Q: What does PBEsol give for hexagonal C1 Mo2 N2 Nb1 (P-6m2)?
A: The calculated density is 8.804 g/cm³, the avg. NN distance r_NN is 2.178 Å, the a is 2.894 Å, the c-axis length is 8.447 Å and the ⟨d⟩ from the Mo site to its 6 NNs is 2.173 Å.

Task: estimate the PBEsol result for CoCuGa2 (Fm-3m).
Answer: calculated density 8.922 g/cm³, avg. NN distance r_NN 2.511 Å, a 5.799 Å and ⟨d⟩ from the Ga site to its 8 NNs 2.511 Å

Task: estimate the PBEsol result for hexagonal Cu1 Pt1 (P-6m2).
Answer: calculated density 15.96 g/cm³, avg. NN distance r_NN 2.652 Å, a 2.688 Å, c-axis length 4.300 Å and ⟨d⟩ from the Cu site to its 12 NNs 2.670 Å
In the lab, Cu1 Pt1 (hongshiite, R-3m) shows a density of 15.63 g/cm³.

Task: estimate the PBEsol result for cubic Pt1 Si1 Zr1 (F-43m).
Answer: calculated density 9.353 g/cm³, avg. NN distance r_NN 2.627 Å, a 6.067 Å and ⟨d⟩ from the Zr site to its 4 NNs 2.627 Å

Task: estimate the PBEsol result for trigonal Cd1 Pb2 S1 Te2 (P-3m1).
Answer: calculated density 7.897 g/cm³, avg. NN distance r_NN 2.984 Å, a 4.337 Å, c-axis length 10.51 Å and ⟨d⟩ from the Cd site to its 6 NNs 3.001 Å

Q: What does PBEsol give for cubic Hf1 Mo2 (Fd-3m)?
A: The calculated density is 11.70 g/cm³, the avg. NN distance r_NN is 2.802 Å, the a is 7.493 Å and the ⟨d⟩ from the Mo site to its 6 NNs is 2.649 Å.
In experiments on it, a = 7.577 Å (diffraction). In experiments on Hf1 Mo2 (phase not stated), the density is 11.5 g/cm³ (approximate).

Q: What does PBEsol give for WC-type HfS (P-6m2)?
A: The calculated density is 10.54 g/cm³, the avg. NN distance r_NN is 2.579 Å, the a is 3.354 Å, the c-axis length is 3.406 Å and the ⟨d⟩ from the Hf site to its 6 NNs is 2.579 Å.
Experiment gives HfS (P-6m2) a = 3.375, c = 3.435 Å (hexagonal).

Task: estimate the PBEsol result for L12 Ag3Mg.
Answer: calculated density 8.507 g/cm³, avg. NN distance r_NN 2.885 Å, a 4.080 Å and ⟨d⟩ from the Mg site to its 12 NNs 2.885 Å
Experiment gives it a = 4.109 Å (diffraction).

Q: What does PBEsol give for trigonal C2 Hf1 Nb1 (P-3m1)?
A: The calculated density is 10.02 g/cm³, the avg. NN distance r_NN is 2.295 Å, the a is 3.177 Å, the c-axis length is 5.599 Å and the ⟨d⟩ from the Nb site to its 6 NNs is 2.282 Å.

Task: estimate the PBEsol result for tetragonal Ge1 In2 Mg1 N4 (I-4).
Answer: calculated density 5.885 g/cm³, avg. NN distance r_NN 1.974 Å, a 4.756 Å, c-axis length 9.547 Å and ⟨d⟩ from the In site to its 4 NNs 2.159 Å

Q: What does PBEsol give for tetragonal B1 La1 Mg1 N1 (P4/nmm)?
A: The calculated density is 5.066 g/cm³, the avg. NN distance r_NN is 1.956 Å, the a is 3.826 Å, the c-axis length is 8.423 Å and the ⟨d⟩ from the Mg site to its 4 NNs is 2.506 Å.

Q: What does PBEsol give for monoclinic Al1 B3 N4 (Cm)?
A: The calculated density is 3.419 g/cm³, the avg. NN distance r_NN is 1.597 Å, the a is 9.970 Å, the lattice constant b is 2.680 Å, the c-axis length is 4.713 Å and the β angle of the conventional unit cell is 117.1 degrees.